First-principles data

RuGe2 (space group I4/mmm)
functional: MACE-MPA-0 (machine-learned potential)
remark: doubtful: the cell is unstable against strain in DFT
stiffness matrix element C11: 71.56 GPa
stiffness matrix element C12: 124.2 GPa
stiffness matrix element C13: 68.31 GPa
stiffness matrix element C33: 145.9 GPa
stiffness matrix element C44: 52.73 GPa

ordered Al0.25In0.75 (space group I4/mmm)
functional: DFT (LDA)
mean atomic volume: 23.0 Å³/atom

TaTiAl6 (space group Cmmm)
functional: DFT-PBEsol
D_calc: 5.201 g/cc
mean nearest-neighbour distance: 2.696 Å
lattice parameter a: 5.401 Å
lattice parameter b: 8.549 Å
lattice parameter c: 5.403 Å
mean interatomic distance between titanium and its 12 nearest neighbouring atoms: 2.810 Å

TlYSe2 (space group I4/mcm)
functional: PET-OMAD-S (machine-learned potential)
mean atomic volume: 27.6 Å³/atom

hexagonal close-packed Sn
functional: PBEsol+SOC
computed E_gap: 0.00 eV
experiment: Sn (Fd-3m): band gap = 0 eV (at an unstated temperature)

ordered Sc0.5In0.5N (space group R3m)
functional: PET-MAD-S 1.6 (machine-learned potential)
ΔE_f: -0.99 eV atom⁻¹

α-quartz SiO2 (space group P3121), +2.4% [0001] uniaxial strain
functional: non-SCC DFTB (tight binding)
strain energy E_s: 1.440 meV per atom
uniaxial stress (tension positive): 1.579 GPa

InP, -2.4% [110] uniaxial strain
functional: DFT-PBE
mean atomic volume: 26.1 Å³/atom
experiment: unstrained InP (F-43m): volume = 25.27 Å³/atom (diffraction)

zinc-blende GaAs (space group F-43m), -1% biaxial strain in the (001) plane
functional: DFT-PBEsol
mean atomic volume: 22.5 Å³/atom
experiment: unstrained GaAs (F-43m): volume = 22.59 Å³/atom (diffraction)

RuMoCSi (space group P3m1)
functional: DFT-PBEsol
bulk modulus B: 261 GPa

CdIn2 (space group Fm-3m)
functional: DFT-r2SCAN
Debye characteristic temperature from elastic data: 105.8 K

WVC2 (space group R3m)
functional: PBEsol+SOC
electronic density of states near the Fermi level (within about 0.2 eV): 0.625 states/eV per atom
Fermi-surface average of v_F: 3.661 10⁵ m/s

wurtzite BAs
functional: DFT-PBEsol
conduction-band effective mass: 0.31 m_0

zinc-blende CdS (space group F-43m), -1.5% biaxial strain in the (111) plane
functional: DFT (LDA)
mean atomic volume: 23.6 Å³/atom
experiment: unstrained CdS (F-43m): volume = 24.81 Å³/atom (diffraction)

hcp Cd, at 2 GPa
functional: DFT (LDA)
frequency of the lowest Γ-point optical mode (negative values denote imaginary frequencies): 48.19 cm⁻¹

HfNbN (space group P4/nmm)
functional: DFT-PBE
mean atomic volume: 14.2 Å³/atom